{"compound": "theta-Ga2Cu", "system": "+0.5% uniaxial strain parallel to [110]", "method": "DFT (PBE)", "average volume per atom [Å^3/atom]": 16.0, "experimental value": "unstrained Ga2Cu (P4/mmm): volume 15.59 Å³/atom (diffraction)"}
{"compound": "LuYLa2O6", "space_group": "#156", "system": "biaxial ε∥ = -2%, (0001) plane", "method": "DFT (PBEsol)", "average volume per atom [Å^3/atom]": 14.1}